With r2SCAN, we obtain for hexagonal CaAgAs [P$\bar{6}$m2, #187] a bulk elastic modulus of 60 GPa.
Calculations on orthorhombic Y$_{4}$IrTe$_{3}$ [Cmmm, #65] (Imma site ordering) with PET-OMAD-S (machine-learned potential) yield a bulk elastic modulus of 66 GPa.
Calculations on orthorhombic FeRu$_{3}$ [Pmm2, #25] with PBEsol yield a bulk elastic modulus of 338 GPa.
Calculations on tetragonal ordered Cs$_{0.25}$K$_{0.25}$Na$_{0.5}$MgAs [I4mm, #107] with PET-OMAD-S (machine-learned potential) yield a bulk elastic modulus of 22 GPa.
With SevenNet-0 (machine-learned potential), we obtain for hexagonal MoN [P6$_{3}$/mmc, #194] a bulk elastic modulus of 345 GPa. Experiment gives MoN (P63mc) a bulk modulus of 345 GPa (powder, synchrotron X-ray diffraction in a diamond anvil cell).
Calculations on orthorhombic Hf$_{3}$PN [Cmcm, #63] with PBEsol yield a bulk elastic modulus of 197 GPa.
With HSE06, we obtain for tetragonal BaYMn$_{4}$P$_{4}$ [P4/mmm, #123] (remark: doubtful) a bulk elastic modulus of 58 GPa.
Calculations on trigonal Ni$_{5}$Al$_{3}$ [P3m1, #156] with PBEsol yield a bulk elastic modulus of 158 GPa.